DFT results

With DFT (PBEsol), we obtain for InGaN2 (space group P-4m2) (+0.5% isotropic strain within the (001) plane) an atomic volume of 13.4 Å3/atom.

Calculations on Ni3Sn2Bi2 (space group C2/m) (+1.5% isotropic strain within the (001) plane) with DFT (r2SCAN) yield an atomic volume of 19.6 Å3/atom.

In the lab, AgAsS2 (R-3) shows a volume of 21.44 Å³/atom (diffraction). With MACE-MPA-0 (machine-learned potential), we obtain for AgAsS2 (space group R-3m) an atomic volume of 19.3 Å3/atom.

As measured, unstrained BaMnO3 (P63/mmc) has a volume of 13.03 Å³/atom (diffraction). Calculations on BaMnO3 (space group P63mc) (-0.75% isotropic strain within the (0001) plane) with MACE-MPA-0 (machine-learned potential) yield an atomic volume of 14.4 Å3/atom.

In the lab, unstrained AuSn (P63/mmc) shows a volume of 22.35 Å³/atom (diffraction). With WC, we obtain for δ-AuSn (space group P63/mmc) (-3% isotropic strain within the (11-20) plane) an atomic volume of 22.1 Å3/atom.

Calculations on In4AlAs5 (space group R3m) with rev-vdW-DF2 yield an atomic volume of 28.3 Å3/atom.

Calculations on NbVO5 (space group Cm) (+1.2% biaxial strain in the (010) plane) with MACE-MPA-0 (machine-learned potential) yield an atomic volume of 13.9 Å3/atom.

Calculations on Si3Ge3N8 (space group Pm) with PET-MAD-S 1.6 (machine-learned potential) yield an atomic volume of 11.3 Å3/atom.